When β-germanium nitride is calculated with DFT-PBEsol, the calculated band gap is 1.9 eV.
When an Al1 As2 Ga2 P1(11-20) slab (space group P3m1, #156) (6.0 Å thick film) is calculated with HSE06@PBE, the calculated band gap is 1.0 eV.
We ran DFT-PBE on a Te4 Ti3(001) slab (space group C2/m, #12) (12.4 Å thick film) and found that its calculated band gap is 0.0 eV.
When diamond-cubic germanium is calculated with DFT-PBEsol, the calculated band gap is 0.0 eV.
When the (101) facet of rutile (titanium dioxide) (9.9 Å thick film) is calculated with HSE03, the calculated band gap is 3.5 eV. Measurements on bulk TiO2 (rutile, P42/mnm) find a band gap of 3.0 eV (bulk).
When an isolated sheet of Mo1 S1 Se1 (space group P-3m1, #164) (2-layer) is calculated with PBE0@PBE, the calculated band gap is 2.1 eV. Experiment gives Mo1 S1 Se1 (Janus 1H monolayer, P3m1) an optical gap of 1.75 eV (monolayer, 77 K, photoluminescence).
We ran r2SCAN+D3(BJ) on ordered InSe0.5S0.5 (space group P-3m1, #164) and found that its calculated band gap is 1.0 eV.
When Ge2 O4 Sn1 Zn1 (space group Pmm2, #25) is calculated with mBJ, the calculated band gap is 1.8 eV.
We ran HSE06@PBE on an As2 Ga1 Li1 Na2(110) slab (space group Cmce, #64) (13.9 Å thick film) and found that its calculated band gap is 1.3 eV.
When the (001) surface of Co2NiSi6 (space group Immm) (22.5 Å film) is calculated with DFT (LDA), the calculated band gap is 0.0 eV.
When orthorhombic zinc silicon nitride is calculated with r2SCAN+D3(BJ), the calculated band gap is 3.7 eV.
We ran DFT-HSE06 on ordered Sb2Se1.5TeS0.5 (space group Cm, #8) (remark: doubtful: the step to a band edge, which was taken from another method's bands, may not hold here) and found that its calculated band gap is 0.2 eV.
We ran revPBE on the (001) surface of high-temperature clinoenstatite (MgSiO3) (space group C2/c) (5.0 Å film) and found that its calculated band gap is 3.2 eV. Experimentally, bulk MgSiO3 (enstatite, Pbca) has a band gap of 8.8 eV (300 K, normal-incidence specular reflectance).
We ran DFT-r2SCAN on Al2 C1 Te1 (space group R3m, #160) and found that its calculated band gap is 0.2 eV.
We ran AM05 on a Ge1 Ir1 Ru1 Si1(110) slab (space group P4mm, #99) (8.2 Å thick film) and found that its calculated band gap is 0.0 eV.
We ran PBE0@PBE on Li2CdSiO4 (space group Pmm2) and found that its calculated band gap is 4.0 eV.